First-principles data

Task: estimate the GGA-PBEsol result for ordered Hf₀.₅Ti₀.₅Se₂ (space group #14) (at p = 6 GPa).
Answer: atomic volume 20.8 A^3/atom

Q: What does MACE-MPA-0 (machine-learned potential) give for HfZrO4 (space group P21/c)?
A: The atomic volume is 13.0 A^3/atom.

Task: estimate the Stillinger-Weber (force field) result for CdZnSeTe (space group R3m) (-1.2% biaxial strain in the (10-10) plane).
Answer: atomic volume 27.7 A^3/atom

Task: estimate the GGA-PBEsol result for cobalt (space group #225).
Answer: atomic volume 10.5 A^3/atom
As measured, Co (Fm-3m) has a volume of 11.13 Å³/atom (diffraction).